Calculated properties

scheelite ThGeO$_{4}$ by HSE06 hybrid DFT -> atomic volume 12.7 Å^3/atom; vs expt.: ThGeO4 (I41/amd): volume 14.24 Å³/atom (diffraction)
CuNiMnO$_{4}$ (P4$_{1}$22) by r²SCAN+U -> atomic volume 10.1 Å^3/atom
Rh$_{4}$ZnSi$_{2}$ (C2/m) by r2SCAN meta-GGA -> atomic volume 13.8 Å^3/atom
HfMoO$_{4}$ (P2/c) by r²SCAN0 -> atomic volume 11.7 Å^3/atom
layered Li2MnO3 (C2/m) by r²SCAN+rVV10 -> atomic volume 8.1 Å^3/atom; vs expt.: volume 8.24 Å³/atom (diffraction)
La$_{2}$ZnO$_{4}$ (Cmce) by r²SCANh -> atomic volume 13.9 Å^3/atom
Ag$_{2}$ZnIn$_{2}$S$_{5}$ (C222$_{1}$) by r2SCAN meta-GGA -> atomic volume 23.5 Å^3/atom
shandite-type Pd$_{3}$Tl$_{2}$S$_{2}$ by r2SCAN meta-GGA -> atomic volume 20.4 Å^3/atom